DFT results

TaNi4 [I4/m]; HSE06 hybrid DFT; lowest Γ-point phonon frequency excluding acoustic modes (imaginary reported as negative) 153.4 1/cm
CoRh2Zn [Cmmm], on the lattice of IrRh2Zn; HSE06 hybrid DFT; computed bandgap 0.00 eV
Sc2CuAgSe4 [Cm]; r²SCAN+rVV10; harmonic average of the effective mass of holes over crystal directions 0.400 m_e
calcium bismuthide [P-3m1]; SevenNet-0 (machine-learned potential); formation energy per atom -0.87 eV per atom; vs measured: formation enthalpy = -448 kJ/mol (La2O3 type (D5_2), 298 K)
GaAlPBi [Pmm2]; DFT-LDA (remark: without LO-TO splitting); highest phonon wavenumber at q = 0 (without LO–TO splitting) 392 1/cm
V8NiPd [Cmmm]; r2SCAN meta-GGA; mean interatomic distance between nickel and its 14 nearest neighbouring atoms 2.764 Å
K2SrSnTe4 [I-42m], -1.5% uniaxial strain along [100]; r2SCAN meta-GGA; energy difference ΔE with respect to the unstrained lattice 0.765 meV/atom; axial stress under uniaxial loading (tensile positive) -0.449 GPa
Hf3SnS8 [P2]; r2SCAN meta-GGA; volume 22.1 A^3/atom
BaSr2O3 [P-3m1]; DFT (PBEsol) (remark: doubtful); harmonic average of the effective mass of holes over crystal directions 1.077 m_e
scandium dioxide [P-1], +2% uniaxial strain along [001]; r2SCAN meta-GGA; lowest Γ-point phonon frequency excluding acoustic modes (imaginary reported as negative) 81.36 1/cm
CaZn2In [P4/mmm]; vdW-DF-cx; elastic modulus C33 75.34 GPa; elastic modulus C44 42.56 GPa; polycrystalline Poisson's ratio ν (Hill average) 0.246; polycrystalline longitudinal sound velocity 4.044 km s⁻¹; polycrystalline shear wave velocity 2.348 km s⁻¹; elastic-constant Debye temperature TD 281.5 K
Pt2Al3 [I4/mmm]; r2SCAN meta-GGA; formation energy per atom -0.87 eV per atom; vs measured: Pt2Al3 (P-3m1): formation enthalpy = -475 kJ/mol (quoted from the de Boer and Pretorius compilations)
Be2TeO [Cm]; r2SCAN meta-GGA; polycrystalline shear wave velocity 2.723 km s⁻¹; elastic-constant Debye temperature TD 353.0 K
hafnium trisulfide [P21/m], +3% uniaxial strain along [100], other dimensions held; DD-RSH-CAM; computed direct band gap 2.262 eV; vs measured: HfS3 (monoclinic ZrSe3-type, P21/m): smallest direct gap = 2.3 eV (nanostructure, UV-vis-NIR absorption)
Ba2TcH7 [Cm]; DFT (PBEsol) (remark: doubtful); harmonic average of the effective mass of holes over crystal directions 4.100 m_e
SrCa5O6 [C2/m], -1.5% biaxial strain in the (001) plane; DFT (PBEsol); energy difference ΔE with respect to the unstrained lattice 4.712 meV/atom; ⟨σ∥⟩ (tension positive) -3.645 GPa
Al3BP3Sb [Amm2]; r2SCAN meta-GGA; lowest Γ-point phonon frequency excluding acoustic modes (imaginary reported as negative) 90.32 1/cm
Cd3Ga2 [P-3m1]; HSE06 hybrid DFT; lowest Γ-point phonon frequency excluding acoustic modes (imaginary reported as negative) 51.15 1/cm
CuAgS2C2O6F6 [R3]; r²SCAN+rVV10 (remark: doubtful: it includes the strain energy of another functional's geometry); enthalpy of mixing ΔH_mix from the R-3 end members AgSCO3F3 and CuSCO3F3 2.069 meV/atom
Mo3Pt2Cu3 [P-4m2]; DFT (PBEsol); electron-phonon resistivity at 300 K 32.2 μΩ-cm
La2Zn2AsSbO2 [P4mm], +2.4% biaxial strain in the (001) plane, other dimensions held; r2SCAN meta-GGA; lowest Γ-point phonon frequency excluding acoustic modes (imaginary reported as negative) 44.35 1/cm
CsRbCdCa2O4 [Cm]; DFT (PBEsol); conduction-band effective mass 0.35 m_e
YScV2O8 [I-4]; PET-OMat-S (machine-learned potential); bulk modulus B0 147 GPa
TiPdCuAu [I-4m2]; DFT (PBEsol); volume 14.5 A^3/atom
indium(I) selenide [P-3m1]; r²SCAN+rVV10; density of states N(E) averaged over approximately EF ± 0.2 eV 0.290 states/eV per atom; average vF 8.539 10⁵ m/s
BiSbAlS4Cl [Cm]; v2-sregTM (remark: doubtful); harmonic average of the effective mass of holes over crystal directions 0.772 m_e
LuH2I [R-3m]; r²SCAN+D3(BJ); volume 16.6 A^3/atom
SrMgHfPt2 [I-4m2]; BEEF-vdW; formation energy per atom -0.80 eV per atom
ordered AlP0.5As0.25Sb0.25 [P3m1]; PET-OMat-S (machine-learned potential); elastic modulus C44 31.88 GPa; polycrystalline Poisson's ratio ν (Hill average) 0.271; empirically estimated Vickers hardness 5.361 GPa; polycrystalline longitudinal sound velocity 5.923 km s⁻¹; polycrystalline shear wave velocity 3.321 km s⁻¹; elastic-constant Debye temperature TD 383.4 K
Li3CoNi5Ge3 [Imm2]; r2SCAN meta-GGA; ρ 7.441 g/cc; mean NN distance 2.410 Å; cell length a 4.006 Å; lattice parameter b 12.01 Å; c lattice constant 5.482 Å; mean interatomic distance between cobalt and its 8 nearest neighbouring atoms 2.422 Å
ZnHfSiO5 [C2/c]; DFT (PBEsol) (remark: without LO-TO splitting); highest phonon wavenumber at q = 0 (without LO–TO splitting) 986 1/cm
silica [C2221], +2.4% shear strain between [100] and [010]; non-SCC DFTB (tight binding); energy difference ΔE with respect to the unstrained lattice 0.577 meV/atom; shear component of the stress tensor 0.556 GPa